Computed values

When AlPS₄ (P4̄2c) is calculated with HSE, the calculated band-gap energy is 3.4 eV.
We ran HSE on As₃CsGa₄Se₂ (P4̄m2) and found that its calculated band-gap energy is 1.5 eV.
When I₄InK₂Tl (Fmmm) is calculated with HSE, the calculated band-gap energy is 3.1 eV.
When BiClO₄Pb₂ (P4mm) is calculated with HSE06+D3, the calculated band-gap energy is 1.3 eV.
When CaIO₂Sb (Cmcm) is calculated with r2SCANh, the calculated band-gap energy is 3.6 eV.
We ran r2SCAN+rVV10 on CNTa₃ (P6₃mc) and found that its calculated band-gap energy is 0.0 eV.
When K2CuNbS4 (Fddd) is calculated with r2SCANh, the calculated band-gap energy is 2.4 eV.
When AsKSn (P6₃mc) is calculated with r2SCAN+rVV10, the calculated band-gap energy is 0.7 eV. Experiment gives it an optical gap of 0.65 eV (from a Tauc plot for an indirect gap, at an unstated temperature, by diffuse reflectance).
When CuN₂P (R3̄m) is calculated with r2SCANh, the calculated band-gap energy is 1.5 eV.
We ran r2SCAN+rVV10 on FeNbO4 (I41md) and found that its calculated band-gap energy is 1.6 eV. When FeNbO4 (phase not stated) is measured, the band gap is 2.05 eV (indirect, photoelectrolysis quantum efficiency).
When N₉Ta₆U₂ (C2/m) is calculated with r²SCAN, the calculated band-gap energy is 0.0 eV.
We ran HSE on AgBiI4 (P2/m) and found that its calculated band-gap energy is 2.1 eV. Experiment gives AgBiI4 (rudorffite, hexagonal setting, R-3m) a band gap of 1.72 eV (powder, UV-vis diffuse reflectance).